Calculated properties

Ba2GdInSe5 (Cmc21) by PBE => volume 31 Å3/atom; vs lab value: volume 29.57 Å³/atom (153 K, diffraction)
beta-sodium ferrite by r2SCAN+U => volume 14 Å3/atom; vs lab value: volume 13.60 Å³/atom (diffraction)
YFe3 (R-3m) by BEEF-vdW => volume 16 Å3/atom
Mn4Nb2O9 (P-3c1) by PBE+U => volume 12 Å3/atom; vs lab value: volume 10.96 Å³/atom (diffraction)
Ba3Gd2P4S16 (Pbcn) by r2SCAN+D3 => volume 25 Å3/atom; vs lab value: volume 24.87 Å³/atom (293 K, diffraction)
Sr3Cu2Sc2O5S2 (I4/mmm) by vdW-DF2 => volume 17 Å3/atom; vs lab value: volume 15.42 Å³/atom (diffraction)
EuTiO3 (Pm-3m) by optB86b-vdW => volume 12 Å3/atom; vs lab value: volume 11.91 Å³/atom (diffraction)
cubic BZO by PET-OMATPES (a learned potential that was trained on r2SCAN), at its own relaxed structure and not DFT's => volume 15 Å3/atom; vs lab value: volume 14.73 Å³/atom (diffraction)
spinel cadmium chromium selenide (Fd-3m) by SCAN => volume 22 Å3/atom; vs lab value: volume 22.07 Å³/atom (diffraction)
lead hafnate (PbHfO3) (Pbam) by RPBE => volume 15 Å3/atom; vs lab value: volume 14.12 Å³/atom (diffraction)
indium(III) hydroxide (In(OH)3) (R-3) by PBE0 => volume 9 Å3/atom
Na2Ta4O11 (R-3c) by revTPSS => volume 12 Å3/atom; vs lab value: volume 11.99 Å³/atom (diffraction)
rock salt silver(I) chloride by HSE06 => volume 22 Å3/atom; vs lab value: volume 21.33 Å³/atom (diffraction)
Ce7Ni3 (P6_3mc) by BLYP => volume 26 Å3/atom
B2 TmZn by r2SCAN+rVV10 => volume 21 Å3/atom; vs lab value: volume 21.70 Å³/atom (diffraction)
elpasolite cesium silver antimony chloride by AM05 => volume 31 Å3/atom; vs lab value: volume 30.32 Å³/atom (213 K, diffraction)